Simulation summary

According to PET-OMAD-S (machine-learned potential), ordered YGa0.5Al0.5N2 (#10) has a min. optical phonon freq. at Γ (imag. as negative) of 69.34 cm-1. At the TPSS level, Hf2TiCN2 (P-3m1) (remark: doubtful: it includes the strain energy of another functional's geometry) shows an E_f of -1.6 eV atom⁻¹. At the PBEsol level, cubic CeO2 (ε_biax = +1.5% in the (111) plane, all other strains zero) (remark: without LO-TO splitting) shows a highest optical phonon frequency at Γ of 415 cm-1. In experiments on unstrained CeO2 (fluorite, Fm-3m), the highest zone-centre phonon is 465 cm⁻¹. According to MACE-MPA-0 (machine-learned potential), PbNbO3 (#221) has a modulus of rigidity (Hill average) of 46.56 GPa, a Hill-averaged Young's modulus of 128.3 GPa, an elastic constant C11 of 269.1 GPa, an elastic constant C12 of 129.0 GPa, an elastic constant C44 of 35.23 GPa and a ν_VRH of 0.378. According to PBE, face-centered cubic Pt has a cell volume per atom of 16 Å³ per atom. As measured, it has a volume of 15.08 Å³/atom (diffraction). At the rigid-ion Morse (force field) level, orthorhombic tridymite (SiO2) (#20) shows a cell volume per atom of 15 Å³ per atom. Measurements on SiO2 (C2221) find a volume of 15.08 Å³/atom (diffraction). At the PET-MAD-S 1.6 (machine-learned potential) level, a two-dimensional crystal of BN (under an in-plane biaxial strain of +3%) shows an energy relative to the unstrained structure of 44.90 meV/atom and an average in-plane stress σ_2D (+ tensile, − compressive) of 8.348 N/m. According to rigid-ion Morse (force field), ordered Ba0.5Ca0.5TiO3 (#123) (+3% (001) biaxial strain) has a cell volume per atom of 12 Å³ per atom. At the PET-MAD-S 1.6 (machine-learned potential) level, Pb3C2Ge (I-4m2) (remark: without LO-TO splitting) shows a highest optical phonon frequency at Γ of 457 cm-1. At the PBEsol level, ilmenite CdSnO3 (+4.5% (11-20) biaxial strain) shows a lattice parameter c of 15.67 angstrom, a density of 6.772 g/cc, a ⟨d_NN⟩ of 2.104 angstrom, a minimum first-shell distance around Cd of 2.228 angstrom, a distance from cadmium to the furthest atom in its first coordination sphere of 2.615 angstrom and an ε_zz (z normal to the (11-20) plane) of -4.030 %. When unstrained CdSnO3 (R-3) is measured, a = 5.453, c = 14.96 Å. When unstrained CdSnO3 (perovskite type, Pnma) is measured, the density is 7.615 g/cm³ (X-ray cell volume). According to MACE-MPA-0 (machine-learned potential), ordered HfSn0.75Ge0.25 (#215) has a cell volume per atom of 33 Å³ per atom. At the PBEsol level, Sr2MnFeO6 (P4/mmm) (+1.6% biaxial strain in the (100) plane) shows a cell volume per atom of 11 Å³ per atom. At the PBEsol level, GeSi2O6 (#5) (+0.5% (001) biaxial strain) (remark: doubtful) shows a hole effective mass (harmonic mean over directions) of 3.321 m₀. According to MACE-MPA-0 (machine-learned potential), AlF3 (Pm-3m) (-0.75% biaxial strain in the (111) plane) has a cell volume per atom of 12 Å³ per atom. In the lab, unstrained AlF3 (R-3c) shows a volume of 10.90 Å³/atom (diffraction). At the PBE level, RuCoH3 (Cmcm) shows an E_f of 0.2 eV atom⁻¹. At the PBE level, SnCd2F6 (#65) (remark: doubtful) shows an effective mass of electrons of 0.63 m₀. According to PW91, a two-dimensional crystal of SnSO4 has an electron affinity χ of 3.3 eV. According to GFN1-xTB (tight binding), NbSi3C2Ge2 (#156) has a cell volume per atom of 15 Å³ per atom. At the SevenNet-l3i5 (machine-learned potential) level, ordered W0.5Mo0.5S1.25Se0.75 (#156) (remark: doubtful: it includes the strain energy of another functional's geometry) shows an E_f of -0.7 eV atom⁻¹. At the PBE level, NaCuH2O2 (#5) shows an E_f of -0.9 eV atom⁻¹. At the PBEsol level, L10 NiCu (P4/mmm) shows an E_f of 0.0 eV atom⁻¹. At the GW (G0W0 from PBEsol) level, YAlO3 (#167) (initial symmetry R-3c) shows a theoretical smallest direct gap of 7.299 eV. At the rVV10 level, GeCdS2 (#123) shows a density of 4.934 g/cc, a ⟨d_NN⟩ of 2.757 angstrom, a unit-cell edge length a of 3.900 angstrom, a lattice parameter c of 5.514 angstrom and a Ge-site bond length averaged over the 6 nearest neighbours of 2.757 angstrom. According to PBEsol, ordered NaMg0.5Zn0.5As (#115) (-1% (001) biaxial strain) has a cell volume per atom of 21 Å³ per atom.